Calculated properties

Crystal  Space group  experiment  Functional  Cell volume per atom [Å³/atom]
As42MoOsRe16  Cm, #8  -  r2SCAN+rVV10  17
K3O  P6_3/mcm, #193  -  r2SCAN+D3  45
ordered Hf0.5Zr0.5O2  P2_1, #4  -  r²SCAN  11
MnP-type IrSi  Pnma  volume = 13.99 Å³/atom (diffraction)  r2SCAN+rVV10  14